{"compound": "Ge₅SiP₆", "space_group": "Cm", "system": "2D sheet, 1 layer", "method": "PBE0@PBE", "calculated band-gap energy [eV]": 3.02}
{"compound": "CsCl-type AlRu", "system": "(110) surface plane, 8.5 Å film", "method": "PBE+SOC", "calculated band-gap energy [eV]": 0.00, "expt.": "bulk AlRu (Pm-3m): band gap = 0 eV (metallic, no gap)"}
{"compound": "TiO₂", "space_group": "P6₂22", "method": "GW (G₀W₀@PBE)", "calculated band-gap energy [eV]": 5.49, "expt.": "TiO2 (anatase, I41/amd): band gap = 3.23 eV"}
{"compound": "C", "space_group": "Fd-3m", "system": "(110) surface, 5.0 Å film, hydrogen-capped", "method": "non-SCC DFTB+LJ (tight binding)", "calculated band-gap energy [eV]": 8.95, "expt.": "bulk C (diamond, Fd-3m): band gap = 5.5 eV (bulk)"}